Computed values

Within r2SCAN meta-GGA, Al2Sn2O7 in C2/c is found to have a theoretical band-gap energy of 2.86 eV.

In6Ca2BaO12 in P-6 was studied in HSE06 hybrid DFT, where its theoretical band-gap energy equals 3.61 eV.

Within QSGW, ordered MgSe0.75S0.25 in R3m is found to have a theoretical band-gap energy of 5.39 eV.

MgIn2S4 in Fd-3m was studied in HSE06 hybrid DFT, where its theoretical band-gap energy equals 2.75 eV.

Pb4Bi2Se7 in R-3m was studied in HSE06 hybrid DFT, where its theoretical band-gap energy equals 0.82 eV.

Ir3Ca4O10 in P2_1/c was studied in r2SCAN meta-GGA, where its theoretical band-gap energy equals 0.00 eV.

Within HSE06 hybrid DFT, W2O11P2 in P2_1/m is found to have a theoretical band-gap energy of 3.83 eV.

CsHf2(AsO4)3 in R-3c was studied in HSE06 hybrid DFT, where its theoretical band-gap energy equals 6.54 eV.

Within HSE06 hybrid DFT, Sb3Te2S in P-3m1 is found to have a theoretical band-gap energy of 0.00 eV.

Ga31SbO48 in P1 was studied in r2SCANh, where its theoretical band-gap energy equals 1.92 eV.

chalcopyrite cadmium tin phosphide was studied in evGW0, where its theoretical band-gap energy equals 1.23 eV. Measurements on it find a band gap of 1.17 eV.

Within r2SCAN meta-GGA, Ru2Sr2O7 in Fd-3m is found to have a theoretical band-gap energy of 0.00 eV.